Computed values

* ordered Hf$_{0.25}$Ti$_{0.75}$O$_{2}$ (No. 12), biaxially strained by +1.5% in the (100) plane: MACE-MPA-0+D3(BJ) (machine-learned potential) energy relative to the unstrained cell 4.598 meV/atom, mean in-plane stress, positive in tension 4.523 GPa
* ScAgV2O6 (I-42m): PET-OMat-S (machine-learned potential) (remark: without LO-TO splitting) top optical phonon 800 cm-1
* LiMnSiO4 (P212121): PBE+U energy of formation -2.65 eV/atom
* Hf$_{2}$Si$_{3}$C$_{5}$ (No. 160): PBEsol density 6.469 g/cm³, mean distance to the nearest neighbour 1.819 Å, lattice constant a 3.218 Å, lattice constant c 43.05 Å, mean distance from the Hf site to its first shell of neighbours 2.121 Å
* scandium tantalate (No. 36): PBEsol longest distance from O to its first shell of neighbours 2.194 Å
* MgSnTe$_{2}$ (No. 123): MACE-MPA-0 (machine-learned potential) bulk modulus 37 GPa
* InCuH$_{2}$O$_{2}$ (No. 115), under 4 GPa: PBE lattice constant a 4.772 Å, lattice constant c 2.813 Å, density 5.505 g/cm³, mean distance to the nearest neighbour 1.454 Å, shortest distance from In to its first shell of neighbours 2.393 Å, longest distance from In to its first shell of neighbours 2.902 Å
* In$_{2}$ScAlO$_{6}$ (No. 8): PBE lattice constant a 11.72 Å, lattice constant b 3.182 Å, lattice constant c 6.779 Å, density 5.409 g/cm³, mean distance to the nearest neighbour 1.998 Å, β of the conventional cell 105.1 °
* Ag2CoIn3Sn2 (Pm): PBE energy of formation 0.09 eV/atom
* In$_{2}$AlP$_{2}$As (No. 156): PBE+D4 energy of formation -0.27 eV/atom
* Pb$_{2}$FeNb$_{6}$O$_{18}$ (No. 146): PBE+U volume 14.8 Å³/atom
* Mn$_{2}$FeNi$_{3}$ (No. 47), -3% strain along [100], no Poisson relaxation: PBEsol mean distance to the nearest neighbour 2.359 Å, shortest distance from Fe to its first shell of neighbours 2.359 Å, longest distance from Fe to its first shell of neighbours 2.464 Å
* Fe3Ni3AlSb (Amm2): AM05 (remark: doubtful: it includes the strain energy of another functional's geometry) energy of formation -0.12 eV/atom
* MgGeO$_{2}$ (No. 38): PBEsol volume 11.6 Å³/atom
* Li2TaAsO6 (R-3): PBE+U calculated smallest direct gap 3.136 eV
* MoReS$_{2}$Se$_{2}$ (No. 156): r²SCAN density of states within about 0.2 eV of the Fermi level 0.468 states/eV per atom
* RuPd2Pt3Si3 (Amm2): PET-OMat-S (machine-learned potential) lowest optical phonon at the zone centre (negative if imaginary) 63.55 cm⁻¹
* ordered Ta$_{0.5}$Nb$_{0.5}$Sb (No. 1), Imm2 atomic arrangement: PBEsol volume 20.7 Å³/atom
* PbCdSSe (P63mc), -2.25% uniaxial strain along [0001]: HSE06 calculated band gap 1.83 eV
* Cs$_{2}$LiGaH$_{4}$F$_{2}$ (No. 12), +2% strain along [001], no Poisson relaxation: PBE+D4 calculated band gap 2.53 eV
* Co$_{2}$Ni$_{2}$GeSi$_{3}$ (No. 6), biaxially strained by +0.8% in the (001) plane: PBE volume 12.5 Å³/atom
* Si2N2O (Cmc21), -2.4% biaxial strain in the (001) plane: PBE volume 11.7 Å³/atom; vs measured: unstrained Si2N2O (Cmc21): volume 11.76 Å³/atom (diffraction)
* CsGeI$_{2}$Br (No. 47): PET-OMAD-S (machine-learned potential) lowest optical phonon at the zone centre (negative if imaginary) -88.89 cm⁻¹
* BaSrNiAsO6 (F-43m): PBEsol density 6.522 g/cm³, mean distance to the nearest neighbour 2.069 Å, lattice constant a 7.736 Å, mean distance from the As site to its 6 nearest neighbours 1.892 Å
* ordered Sr$_{0.5}$Ca$_{0.5}$F$_{2}$ (No. 129): PBEsol static permittivity 8.0
* Cr$_{2}$Te$_{2}$P, two-dimensional structure: PBEsol (remark: not the ground state) work function 4.80 eV
* ordered Sn$_{0.625}$Si$_{0.375}$ (No. 156): GFN1-xTB (tight binding) (remark: without LO-TO splitting) top optical phonon 353 cm-1
* Ru4GeSi3 (R3): PBEsol volume 13.2 Å³/atom
* WAl$_{2}$ (No. 225), in the TaAl$_{2}$ lattice: RPBE (remark: doubtful) density of states within about 0.2 eV of the Fermi level 1.206 states/eV per atom
* ordered InTe$_{0.5}$Se$_{0.5}$, two-dimensional structure: PBE calculated band gap 1.15 eV
* beta-tridymite silica, under uniaxial strain of -2.4% in the [11$\bar{2}$0] direction: r²SCAN volume 16.8 Å³/atom; vs measured: unstrained SiO2 (P63/mmc): volume 15.23 Å³/atom (diffraction)
* SnGeO2 (P4/nmm), +4.5% biaxial strain in the (001) plane: r²SCAN+rVV10 (remark: without LO-TO splitting) top optical phonon 510 cm-1